Calculated properties

| Formula | Symmetry | Case | Functional | Remark | Result | expt. |
|---|---|---|---|---|---|---|
| ZrVS₄ | Pc | (010)-oriented surface, film 6.0 angstroms in thickness | r2SCAN+SOC | - | maximum spin magnetic moment on a single atom 1.211 μB; largest absolute orbital contribution to an atom's magnetic moment 0.019 μB | - |
| USbSe | P4/nmm | (100)-oriented surface, film 4.1 angstroms in thickness | DFT (PBEsol) | doubtful: differences from other cells or methods may come from unequal k-meshes, smearings or other settings | maximum spin magnetic moment on a single atom 2.289 μB | - |
| BaCuCrTe₃ | P2₁/m | - | DFT (PBEsol) | - | maximum spin magnetic moment on a single atom 3.066 μB | - |
| LiNbO3-type ZnTiO₃ | - | molybdenum-for-zinc substitution, on 1 of 8 sublattice sites | r2SCAN meta-GGA | doubtful: differences from other cells or methods may come from unequal k-meshes, smearings or other settings | maximum spin magnetic moment on a single atom 1.445 μB | - |
| RbC₂N₂I₃ | Pmmn | neutral vacancy on the nitrogen sublattice, 32-atom supercell | LAK | doubtful: differences from other cells or methods may come from unequal k-meshes, smearings or other settings | maximum spin magnetic moment on a single atom 0.465 μB | - |
| hexagonal perovskite Ba₃LaRu₂O₉ | - | - | r2SCAN meta-GGA | - | maximum spin magnetic moment on a single atom 0.887 μB | ordered moment = 1.3 μB (for Ru, at 1.5 K, by neutron powder diffraction, on a polycrystal) |
| Cs₂Sr₂PAs | P4mm | silicon-for-arsenic substitution, Si doping level: 25% | LMBJ | doubtful: differences from other cells or methods may come from unequal k-meshes, smearings or other settings | maximum spin magnetic moment on a single atom 0.173 μB | - |
| HoRu₂Ge₂ | I4/mmm | (100)-oriented surface, film 4.2 angstroms in thickness | DFT (PBEsol) | - | maximum spin magnetic moment on a single atom 3.582 μB | - |